DFT results

compound	space group	measured	theory	remark	volume per atom [Å³/atom]
MnFe2Ni3	P4/nmm	-	PBEsol	-	11
Ti3Ir2Ge3	P-62m	-	MACE-MPA-0 (machine-learned potential)	-	16
Ti2CSb	P63/mmc	-	MACE-MPA-0 (machine-learned potential)	-	15
La3PAs2	Immm	-	PET-OMat-S (machine-learned potential)	-	29
Sr2Pt2GaSn3	P1	-	PET-MAD-S 1.6 (machine-learned potential)	-	24
Ga3AlIn2Sb3As3	P1	-	SevenNet-l3i5 (machine-learned potential)	-	29
Zr3Ni4SiGe3	Imm2	-	PBEsol	-	15
HfTi2MoC2N2	C2	-	r²SCAN	-	11
Sn4Hg2S3Te3	Pm	-	HSE06	-	30
La8Si7Ge	Cm	-	PBEsol	-	25
Ta2AgAl3	P63/mmc	-	PBEsol	-	16
La8Bi2As3PTe2	C2/m	-	HSE12s	-	32
CsKSiF6	F-43m	-	LDA	-	16
ScAl3Te6	R3	-	SCAN+rVV10	-	28
RuCo2Ni	P-6m2	-	r²SCAN	-	12
Ru4NiSi5	C2/m	-	r²SCAN	-	12
Sb6STe8	Cm	-	r2SCAN+D3(BJ)	-	32
CsCl-type CaCd	-	-	HISS	-	29
Sc2Zr2N3	C2/m	-	r²SCAN	-	14
Pd5Ni	P4/mmm	-	MACE-MPA-0 (machine-learned potential)	-	15
DyAsO4	I41/amd	volume 13.10 Å³/atom (diffraction)	MACE-MPA-0 (machine-learned potential)	-	14
ZrAu5Ag2	I4/mmm	-	SevenNet-l3i5 (machine-learned potential)	-	19
BaSrCa2Sb2O	I4mm	-	MACE-MPA-0 (machine-learned potential)	-	30
NiHf	P31m	-	r²SCAN	-	16
MgCd2ZnS4	P-42m	-	SCAN+rVV10	-	23
Ti4NbMo3Fe4	P2/m	-	r²SCAN	-	15
V3Te	Pm-3n	-	AM05	-	14
MgAgBi	P4/nmm	-	PBEsol	-	23
Sb2SeTe2	P2/m	Sb2SeTe2 (R-3m): volume 30.32 Å³/atom (302 K, diffraction)	HSE06+D3(BJ)	-	29
MnBiS2Br	C2/m	-	HSE06	not the ground state	24
Hf2TiMoN2	Amm2	-	PBEsol	-	13
Sr2TeSe5	Cmm2	-	r2SCAN+rVV10	-	27